NbMoWAl intermetallic (#123), (1,1) superlattice | rev-vdW-DF2 | DOS within ~0.4 eV of EF: 0.868 states/eV per atom
ZrSn (Cmcm) | DFT-PBEsol | cell volume per atom: 22.4 Å³ per atom
Sc2Pt2Pd2ZnCd (#115), (1,1) superlattice | MACE-MPA-0 (machine-learned potential) | E_form: -0.86 eV per atom
CaFe2Ni3 (P6/mmm) | DFT (r2SCAN) | cell volume per atom: 14.2 Å³ per atom
platinum boride (Pt2B) (#194) | hybrid DFT (HSE06) (remark: doubtful: it includes the strain energy of another functional's geometry) | E_form: -0.27 eV per atom
MoPt2 intermetallic (#71) | DFT (r2SCAN) | DOS within ~0.4 eV of EF: 0.571 states/eV per atom
cobalt zinc germanide (CoZnGe) (#38) | MACE-MPA-0 (machine-learned potential) | elastic Debye temperature θD: 384.6 K
V2Ni3Pd3 (Pmmn), 2 + 2 superlattice | PET-OMat-S (machine-learned potential) | E_form: -0.22 eV per atom
Mg3ZnSe2S2 (#35), (1,1) superlattice | vdW-DF2 | E_form: -1.41 eV per atom
TaNbCo8Cu2 intermetallic (#115), (2,2) superlattice | DFT-PBEsol | E_form: -0.09 eV per atom
ordered Sc0.5Al0.5N (#26) | TASK | hole effective mass (harmonic mean over directions): 0.487 m₀
zincblende HgSe (#216) | DFT-PBEsol | GH: 14.46 GPa | Hill Young's modulus EH: 39.67 GPa | elastic stiffness c11: 61.53 GPa | elastic stiffness c12: 46.45 GPa | elastic stiffness c44: 22.33 GPa | Poisson's ratio (Hill): 0.372; vs measured: shear modulus 14.8 GPa (isotropic average of measured elastic constants), C11 61 GPa (cubic), C12 51.9 GPa, C44 22 GPa (cubic), Poisson's ratio 0.361 (isotropic average of measured elastic constants)